First-principles data

- TaVSe5 [I4mm], at 1 GPa: PBE (remark: doubtful) maximum site-projected spin moment 0.000 μ_B
- AgCuCoSn [F-43m], at 2.5 GPa: PBEsol (remark: doubtful) maximum site-projected spin moment 0.543 μ_B
- Pb2FeNbO6 [Pmm2], spins alternating (001) planes: PBEsol+U maximum site-projected spin moment 4.103 μ_B [lab value: PbFe0.5Nb0.5O3 (alloy, rhombohedral perovskite, R3): ordered moment = 0.8 μB (polycrystal, for Fe, 77 K, neutron diffraction)]
- Li3Cr2NiO6 [C2/m]: r2SCAN maximum site-projected spin moment 2.690 μ_B
- NiCl2 [P-3m1], at 3 GPa: SCAN maximum site-projected spin moment 1.608 μ_B [lab value: NiCl2 (R-3m) at ambient pressure: ordered moment = 2.11 μB (for Ni)]
- Cs2MoNaF6 [Fm-3m]: r2SCAN maximum site-projected spin moment 1.720 μ_B
- Ca3MnSi2O8 [C2/c]: r2SCAN maximum site-projected spin moment 4.560 μ_B
- MnZnS2 [Cm], +0.75% biaxial strain in the (010) plane: PW91 maximum site-projected spin moment 4.322 μ_B